According to HSEsol, pyrite-type MgSe2 (Pa-3) has a total magnetic moment per atom of 0.00 μB per atom.
At the r2SCAN level, KTiS2 (#194) shows an average volume per atom of 20.9 Å³ per atom.
According to r2SCAN+U, NiRhCl6 (#149) has an average volume per atom of 22.8 Å³ per atom.
At the PBE level, ZrTaSi (#139) shows a density of 9.10 g/cm3, an E_hull (compound itself excluded from the hull) of -22 meV per atom, a cohesive energy E_c of 7.01 eV/atom and a total density of states (TDOS) at E_F of 0.50 per eV per atom.
According to PBE, chalcopyrite AgAlS2 (I-42d) has a ΔE_f of -0.77 eV/atom.
At the r2SCAN level, Lu7Ru2Te2 (#44) shows a theoretical energy band gap of 0.00 eV.
According to HSEsol, CuB2PS6 (#5) has a theoretical minimum direct band gap of 2.77 eV and a density of 3.17 g/cm3.
At the HSE06 level, K3SbO4 (#13) shows a theoretical energy band gap of 3.70 eV.
According to r2SCAN, TiWSi (#189) has a total magnetic moment per atom of 0.00 μB per atom.
According to evGW0 from PBE, Mg2ZnP2 (#156) has an evGW0 direct band gap of 2.15 eV.
At the r2SCAN+U level, Pr2NiO4 (I4/mmm) shows a density of 7.28 g/cm3 and an E_hull (compound itself excluded from the hull) of 22 meV per atom.
At the r2SCAN with independent particles and HSE06's gap, at long wavelengths level, aragonite-type LaBO3 (gap: HSE06, wavelength: 589, thickness: 500) shows a n(0) (IPA) of 1.83 and a Δn(ω→0) in the IPA of 0.070. Measurements on it find a refractive index of 1.8 (powder, at 589 nm, least principal value, grain immersion in white light).
At the r2SCAN level, Nb2Co7Pt11 (#123) shows an average volume per atom of 14.2 Å³ per atom.
At the r2SCAN level, ZnNiF4 (P21/c) shows a shear modulus μ of 55 GPa and a Young's modulus (Y) of 145 GPa.
According to r2SCAN, RbPbLu4Te4 (#194) has a compression modulus of 44 GPa.
According to r2SCAN+rVV10, Li2C8(CO3) (#174) has a density of 2.11 g/cm3, an E_hull (compound itself excluded from the hull) of 39 meV per atom, a cohesive energy E_c of 6.64 eV/atom and a total density of states (TDOS) at E_F of 0.00 per eV per atom.
At the a learned potential, which relaxed it where DFT didn't level, LaPtAu (#51) shows a volume V from ML-potential-only geometry optimization of 22.36 Å³ per atom, a MLIP formation energy of the MLIP-relaxed structure of -0.870 eV/atom and a ML-predicted energy above hull at the ML-relaxed geometry of 53 meV per atom.
At the r2SCAN+rVV10 level, Na2TcI6 (#162) shows a total magnetic moment per atom of 0.00 μB per atom.
According to HSE06, Ca2AgBiS4 (#65) has a theoretical energy band gap of 1.40 eV.
At the r2SCAN level, KHg2 (#190) shows a density of 7.78 g/cm3, an E_hull (compound itself excluded from the hull) of 16 meV per atom, a cohesive energy E_c of 0.88 eV/atom and a total density of states (TDOS) at E_F of 0.52 per eV per atom. In the lab, KHg2 (α, KHg2 type, orthorhombic, Imma) shows a density of 7.95 g/cm³.
According to G0W0 with the Bethe-Salpeter equation (from r2SCAN), Sr2PdO3 (#71) (remark: estimated for the indirect exciton, with the direct one at 2.05 eV) has a theoretical optical gap E_opt from G_0W_0 plus the Bethe-Salpeter equation of 1.66 eV.
At the DD-r2SCANH with spin-orbit coupling level, RbAl(SeO4)2 (#2) shows a DD-r²SCANH E_g(min. direct) − E_g(fundamental) of 0.34 eV.
According to an optimally tuned hybrid with spin-orbit coupling, LiBaAs (#194) has a theoretical energy band gap of 1.68 eV.
At the PBE level, Sr2MgMoO6 (#87) shows a ΔE_f of -2.64 eV/atom.